Calculated properties

## MnCoS2 in R-3m, #166, +2% [0001] uniaxial strain
PBEsol results
net magnetic moment: 1.09 μB per atom

## zinc germanium nitride in R3m, #160, +0.75% shear, axes [11-20] and [1-100]
SevenNet-l3i5 (machine-learned potential) results
lowest optical phonon at the zone centre (negative if imaginary): 121.0 cm⁻¹

## aluminum antimonide in F-43m, #216
r2SCAN+D3(BJ) results
shear modulus (Hill average): 32.62 GPa
Young's modulus (Hill average): 82.36 GPa
elastic constant C11: 87.91 GPa
elastic constant C12: 42.75 GPa
elastic constant C44: 41.74 GPa
experiment: shear modulus = 31.9 GPa, Young's modulus = 83 GPa (polycrystal, 298 K), C11 = 87.69 GPa (single crystal, 298 K), C12 = 43.41 GPa (single crystal, 298 K), C44 = 41.6 GPa (cubic ZnS structure)

## W2VN3 in P-6, #174
PBEsol results
remark: doubtful
net magnetic moment: 0.03 μB per atom

## filled skutterudite LaRu4As12
PBEsol results
remark: doubtful
density of states within about 0.4 eV of the Fermi level: 0.257 states/eV per atom

## Hf2SnGeO8 in Cmmm, #65, (001) plane strained biaxially by -0.5%
PBEsol results
remark: without LO-TO splitting
highest zone-center phonon frequency: 791 cm⁻¹

## InScO3 in R32, #155
LDA results
theoretical band gap: 2.86 eV

## h-boron nitride, (0001) plane strained biaxially by -0.5%
rev-vdW-DF2 results
mean electron effective mass: 0.52 electron masses